Zn2SrF6(11-20) surface (space group P-31m), 5.3 Å thick film; PET-MAD-S 1.6 (machine-learned potential); surface energy σ 0.53 J m-2
KRb3S2 (space group P-4m2); SCAN0; calculated widest band gap in the vicinity of the Fermi level 3.735 eV; calculated HOMO-LUMO energy gap ΔEHL 3.735 eV
FeCo3Ni8 (space group P-31m); PET-OMat-S (machine-learned potential) (remark: without LO-TO splitting); highest phonon wavenumber at q = 0 (without LO–TO splitting) 287 1/cm
Zn3Sr (space group R-3m); r2SCAN; volume 22.5 Å3/atom
GaVO2(11-20) surface (space group R-3m), 6.9 Å thick film; HSE06; work function φ 3.74 eV
RhLiRbF6(11-20) surface (space group P312), 5.3 Å thick film; r2SCAN+rVV10; largest local magnetic moment (spin contribution) 0.576 Bohr magnetons
ZnLaPO (space group R-3m); HSE06; calculated widest band gap in the vicinity of the Fermi level 2.091 eV; calculated HOMO-LUMO energy gap ΔEHL 2.091 eV; vs expt.: ZnLaPO (phase not stated): optical gap 1.7 eV (direct allowed; weak absorption tail below 3 eV, assigned with bulk data and calculations, optical absorption)
MnCs2Se2 (space group Ibam); HSEsol (remark: not the ground state); calculated widest band gap in the vicinity of the Fermi level 2.579 eV; calculated HOMO-LUMO energy gap ΔEHL 2.579 eV; largest local magnetic moment (spin contribution) 4.528 Bohr magnetons
In12La3Ca (space group P4/mmm); r2SCAN; near-Fermi-level density of states (DOS, window half-width ≈ 0.4 eV) 0.481 states/eV per atom
Bi4InAlSr2 (space group Pmma); TM; near-Fermi-level density of states (DOS, window half-width ≈ 0.4 eV) 0.475 states/eV per atom
Cu2LaSb2Se2O4 (space group Fmmm), Cd at the Cu position, 1/6 substitution; r2SCAN+rVV10; length of lattice vector a 5.477 Å; length of lattice vector b 5.489 Å; c 24.84 Å; average bond length at the dopant site (8 nearest neighbors) 2.704 Å; relative change in volume per atom 2.241 %
Cd2KCsP2(11-20) surface (space group P-3m1), 4.4 Å thick film; PBEsol; IP 2.41 eV
Au2Ti2C (space group R-3m); PET-OMAD-S (machine-learned potential); bulk elastic modulus 153 GPa
Y2C electride(11-20) surface, 8.9 Å thick film; LDA; work function φ 2.92 eV; vs expt.: Y2C (R-3m): work function 2.9 eV (polycrystal, photoelectron spectroscopy)
TlGaO2 (space group Ima2); r2SCAN+rVV10; calculated widest band gap in the vicinity of the Fermi level 2.708 eV; calculated HOMO-LUMO energy gap ΔEHL 2.708 eV
GaZnCuIr, slab cut parallel to the (100) plane, ~10 Å thick; LDA; work function φ 4.57 eV
BiSc5Te4 (space group C2/m), S at the Te position (site 1 of 2), 1/12 substitution; PBEsol; substitution energy -1.97 eV
MnTlLi2Br6 (space group P-1); HSEsol; calculated bandgap 0.66 eV
La8P3NTe4 (space group R-3m); vdW-DF2; near-Fermi-level density of states (DOS, window half-width ≈ 0.4 eV) 0.449 states/eV per atom
ZnCuTi4 (space group P4/mmm); MACE-MPA-0 (machine-learned potential); bulk elastic modulus 124 GPa
Nb6Ti2Zr(010) surface (space group C2/m), 4.6 Å thick film; HSE06; work function φ 4.34 eV
Ca2Cs2PAs (space group P4mm); SevenNet-l3i5 (machine-learned potential); GH 7.89 GPa; E_VRH 20.15 GPa; second-order elastic constant C11 35.22 GPa; second-order elastic constant C12 10.45 GPa; second-order elastic constant C13 10.37 GPa; second-order elastic constant C33 14.94 GPa
SrGaSb (space group Pnma), (010) surface, 9.7 Å film; PBEsol; surface energy σ 0.70 J m-2
BiSnCuSe3 (space group P21/m); HSE06; calculated widest band gap in the vicinity of the Fermi level 1.061 eV; calculated HOMO-LUMO energy gap ΔEHL 1.061 eV